Calculations on CuSc7O12 in No. 146 with r2SCAN meta-GGA (remark: the magnetic order is undecided) yield a largest local moment of 1.01 μ_B, a J_s of 0.10 T and a magnetic energy difference ΔE = E_other − E_FM (lowest-energy other order) of 0.0 meV per magnetic atom.
With r2SCAN meta-GGA, we obtain for Sr2IrTaO6(11-2) surface in No. 14 a γ_surf of 1.8 J m⁻².
Calculations on platinum digermanide (PtGe2) in No. 58 with r2SCAN meta-GGA yield a volume per atom of 18 Å3/atom. When it is measured, the volume is 17.39 Å³/atom (diffraction).
With r2SCAN meta-GGA, we obtain for BaCa3Mg8N8 in No. 164 a formation energy of -0.9 eV/atom.
With band alignment (HSE06, as a correction to r²SCAN), we obtain for YHfTaO6(210) surface in No. 33 (against: SiC) (remark: about 0.8 eV more on a face of like energy) a HSE06 VBO for holes coming from cubic SiC of 0.86 eV and a min(CBO, VBO) vs. cubic SiC (HSE06, most stable face) of 0.86 eV.
With r²SCAN+rVV10, we obtain for CdIn2Se3S in No. 166 a volume per atom of 25 Å3/atom.
With r2SCAN meta-GGA, we obtain for TmNb3MoS8 in P63/mmc a shear modulus of 54 GPa and a Young modulus of 132 GPa.
Calculations on Sn2(OH)Cl2F3 in P1 with r²SCAN+rVV10 yield a ρ_calc of 4.12 g/cm^3, an energy relative to the most stable decomposition products of 18 meV/atom and an atomisation energy per atom of 3.82 eV/atom.
Calculations on Na3Ca2TaO6 in No. 70 with r2SCAN meta-GGA yield a volume per atom of 13 Å3/atom. In the lab, it shows a volume of 12.81 Å³/atom (298 K, diffraction).
With r2SCAN meta-GGA, we obtain for DyYGaAlO6 in P-1 a ρ_calc of 6.98 g/cm^3 and an energy relative to the most stable decomposition products of 21 meV/atom.
With r²SCAN+rVV10, we obtain for the (30-2) surface of In5SbAs2P2 in C2 a γ_surf of 0.7 J m⁻².
Calculations on CsMoReO7(010) surface in No. 9 with r²SCAN+U+rVV10 yield a VBM depth below vacuum of 6.2 eV.
Calculations on half-Heusler HfPtSn with r2SCAN meta-GGA yield a volume per atom of 21 Å3/atom. In experiments on it, the volume is 20.94 Å³/atom (diffraction).
With the study of doping limits (r²SCAN, against HSE06's band edges), we obtain for trilithium tantalate (Li3TaO4) in No. 13 a depth of the n-type pinning level below the bottom of the conduction band of 0.81 eV and a p-type dopability limit above the valence band edge of 1.68 eV.
With r²SCAN+rVV10, we obtain for Ca3MgTeSe3 in P4/mmm a B_0 of 53 GPa.
Calculations on RhIrP in P4/nmm with r2SCAN meta-GGA yield a magnetization M of 0.0 μB per atom.
With r2SCAN meta-GGA, we obtain for AgInSnSeS3(112) surface in No. 46 a γ_surf of 0.4 J m⁻².
Calculations on TiPt2(013) surface in No. 71 with r2SCAN meta-GGA yield a γ_surf of 2.0 J m⁻².
Calculations on Sr3HfGe2O9 in No. 164 with r2SCAN meta-GGA yield a volume per atom of 12 Å3/atom.
With r²SCAN+rVV10, we obtain for FeInTeO6 in P321 a ρ_calc of 6.33 g/cm^3, an energy relative to the most stable decomposition products of -3 meV/atom and an atomisation energy per atom of 4.59 eV/atom.
Calculations on CCTO (CCTO) with r2SCAN meta-GGA yield a largest local moment of 0.64 μ_B, a J_s of 0.00 T and a magnetic energy difference ΔE = E_other − E_FM (lowest-energy other order) of -6 meV per magnetic atom. In the lab, CaCu3Ti4O12 (Im-3) shows an ordered moment of 1 μB (perovskite-like, powder, for Cu, neutron diffraction).
Calculations on Ni2SnSb in No. 59 with r²SCAN+rVV10 yield a shear modulus of 62 GPa and a Young modulus of 161 GPa.
With r2SCAN meta-GGA, we obtain for hexavanadium tridecaoxide (V6O13) in No. 12 an elongation of the Wulff shape of 1.19, a flatness of the Wulff construction of 1.65, a fraction of the Wulff shape covered by the predominant {hkl} family of 49 %, a weighted surface energy γ̄ (Wulff shape) of 0.60 J m⁻², a formation energy at a particle size of 5 nm of -2.528 eV/atom and a particle sphericity from the Wulff construction of 0.82.
Calculations on Hf3N4 in P63/m with r2SCAN meta-GGA yield a B_0 of 195 GPa. Experimentally, Hf3N4 (I-43d) has a bulk modulus of 227 GPa (powder, compression measurements).
With r2SCAN meta-GGA, we obtain for Cs3Cu2Cl5 in Pnma a volume per atom of 32 Å3/atom. In the lab, Cs3Cu2Cl5 (Pnma) shows a volume of 31.67 Å³/atom (diffraction).
With a fit to the RPA's screening (on r²SCAN's bands), we obtain for B10O9N4 in No. 189 a screening parameter of 1.30 Å⁻¹.
Calculations on YScS3 in No. 70 with evGW0 from r²SCAN yield an evGW0 direct band gap of 3.06 eV.
With HSE06 hybrid DFT, we obtain for Nd15Bi2O4(AsO4)15 in No. 1 (remark: 4f levels left out) a computed energy band gap of 3.9 eV.
With r2SCAN meta-GGA, we obtain for LiSr5GdMg5O12 in P-1 a largest local moment of 6.87 μ_B, a J_s of 0.00 T and a magnetic energy difference ΔE = E_other − E_FM (lowest-energy other order) of -1 meV per magnetic atom.
Calculations on CsK2B6O10Br(010) surface in No. 8 with r2SCAN meta-GGA yield a VBM depth below vacuum of 6.5 eV.
With r²SCAN+U, we obtain for Ba3Fe2O7 in No. 139 a ρ_calc of 6.31 g/cm^3, an energy relative to the most stable decomposition products of 19 meV/atom and a N(E_F) of 0.18 per eV per atom.
Calculations on Hg2CdZnS4 in Cm with r2SCAN meta-GGA yield an energy relative to the most stable decomposition products of 30 meV/atom.